{"compound": "3R graphite (C)", "expt.": "volume = 8.74 Å³/atom (diffraction)", "method": "rev-vdW-DF2", "V/N [Å³/atom]": 8.7}
{"compound": "Be₂Ge₂P₃Sb", "space_group": "C2", "method": "r²SCAN+rVV10+SOC", "theoretical band gap [eV]": 0.54}
{"compound": "rock-salt GaN", "space_group": "Fm3̄m", "expt.": "GaN (P63mc): volume = 11.52 Å³/atom (diffraction)", "method": "PET-OMAD-S+D3(BJ) (machine-learned potential)", "V/N [Å³/atom]": 9.2}
{"compound": "GaBi3Se3Te3", "space_group": "Pm", "method": "rVV10", "lowest optical phonon frequency at Γ (imaginary shown as negative) [cm⁻¹]": -61.50}